trigonal ordered GaP₀.₂₅As₀.₇₅ [P3m1, trigonal] by LDA => average volume per atom 21.7 Å^3/atom
tetragonal cesium lead iodide by PBEsol => average volume per atom 47.0 Å^3/atom; vs expt.: CsPbI3 (Pnma): volume = 44.39 Å³/atom (293 K, diffraction)
tetragonal CoFe₂Ni [P4/mmm, tetragonal] by PBEsol => average volume per atom 11.0 Å^3/atom
B2 GaRu by SevenNet-l3i5 (machine-learned potential) => average volume per atom 14.0 Å^3/atom; vs expt.: volume = 13.64 Å³/atom (diffraction)
TiCoSi [P-62m], +1% biaxial strain in the (0001) plane by r2SCAN => average volume per atom 12.8 Å^3/atom
Ba2ScTaO6 [P4/mmm] by SevenNet-0 (machine-learned potential) => average volume per atom 14.4 Å^3/atom
triclinic In₂N₅Sc₂Y [P1̄, triclinic] by PBEsol => average volume per atom 12.4 Å^3/atom
SiGe2N4 [Pm] by PBE => average volume per atom 12.0 Å^3/atom
Pb4S3Se [Pmmm], -1.2% biaxial strain in the (001) plane by PET-OMat-S (machine-learned potential) => average volume per atom 27.4 Å^3/atom
rhombohedral As₄CdIn₄Se [R3m, rhombohedral] by PBE => average volume per atom 29.7 Å^3/atom
B1 vanadium carbide, external pressure of 15 GPa by GFN1-xTB (tight binding) => average volume per atom 8.3 Å^3/atom; vs expt.: VC (Fm-3m) at ambient pressure: volume = 9.14 Å³/atom (diffraction)
orthorhombic Au₅CuSn₂ [Pmm2, orthorhombic] by PBEsol => average volume per atom 18.0 Å^3/atom
tetragonal Al₂As₃In [I4̄m2, tetragonal] by LDA => average volume per atom 24.0 Å^3/atom
wurtzite gallium phosphide [P6₃mc, hexagonal], uniaxially strained by +1.2% along [112̄0] by GFN1-xTB (tight binding) => average volume per atom 22.7 Å^3/atom; vs expt.: unstrained GaP (F-43m): volume = 20.24 Å³/atom (diffraction)
CaCdSnH2 [P3m1] by MACE-MPA-0 (machine-learned potential) => average volume per atom 18.0 Å^3/atom
C11b CuHf₂ by PBEsol => average volume per atom 18.0 Å^3/atom; vs expt.: volume = 18.64 Å³/atom (diffraction)
hexagonal Sb₃Te₄ [P6₃/m, hexagonal] by PBE => average volume per atom 34.4 Å^3/atom
Co4GeSi [P-6m2], at 2.5 GPa by PBEsol => average volume per atom 10.7 Å^3/atom
rhombohedral B₆Ba₂MgO₁₂ [R3̄, rhombohedral] by PBE => average volume per atom 12.0 Å^3/atom; vs expt.: volume = 11.57 Å³/atom (293 K, diffraction)
trigonal Ba₃N₂O₁₂Si₆ [P3̄, trigonal], uniaxially strained by +2% along [11̄00] by PBEsol => average volume per atom 13.8 Å^3/atom
Mn2SiWO7 [Cm] by PBEsol => average volume per atom 12.5 Å^3/atom
monoclinic CuF2 [P21/c], -4.5% uniaxial strain along [001] by PBE (remark: not the ground state) => average volume per atom 11.9 Å^3/atom; vs expt.: unstrained CuF2 (P21/c): volume = 11.57 Å³/atom (diffraction)
trigonal ordered In₀.₅Ga₀.₅Sb [P3m1, trigonal], under biaxial strain of -1.2% in the (101̄0) plane by MACE-MPA-0 (machine-learned potential) => average volume per atom 32.4 Å^3/atom
rock-salt aluminum arsenide [Fm3̄m, cubic] by PBEsol => average volume per atom 18.1 Å^3/atom; vs expt.: AlAs (F-43m): volume = 22.67 Å³/atom (diffraction)
orthorhombic Al₃La₂LuO₉ [Cmmm, orthorhombic], external pressure of 1.5 GPa by PBE => average volume per atom 10.7 Å^3/atom
cubic BaZrO3 [Pm-3m], started as Pm-3m by r2SCAN => average volume per atom 14.9 Å^3/atom; vs expt.: volume = 14.73 Å³/atom (diffraction)
titanium dioxide-II [Pbcn, orthorhombic], under biaxial strain of +1.5% in the (010) plane by Buckingham (force field) => average volume per atom 10.2 Å^3/atom; vs expt.: unstrained TiO2 (P42/mnm): volume = 10.39 Å³/atom (diffraction)
tetragonal O₇Pb₃V₂ [I4/mmm, tetragonal] by PBE => average volume per atom 13.2 Å^3/atom
orthorhombic ordered Ge₀.₅Si₀.₅O₂ [Fmmm, orthorhombic], external pressure of 12 GPa by MACE-MPA-0 (machine-learned potential) => average volume per atom 17.9 Å^3/atom
14H-silicon carbide, under biaxial strain of +1% in the (101̄0) plane by Vashishta (force field) => average volume per atom 10.5 Å^3/atom; vs expt.: unstrained SiC (P3m1): volume = 10.35 Å³/atom (diffraction)
trigonal Cl₃CuLi₂ [P3̄m1, trigonal], external pressure of 6 GPa by PET-OMAD-S+D3(BJ) (machine-learned potential) => average volume per atom 13.9 Å^3/atom
ZrMo2O8 [C2/c], -1.5% biaxial strain in the (010) plane by PBE => average volume per atom 13.3 Å^3/atom; vs expt.: unstrained ZrMo2O8 (C2/c): volume = 13.00 Å³/atom (diffraction)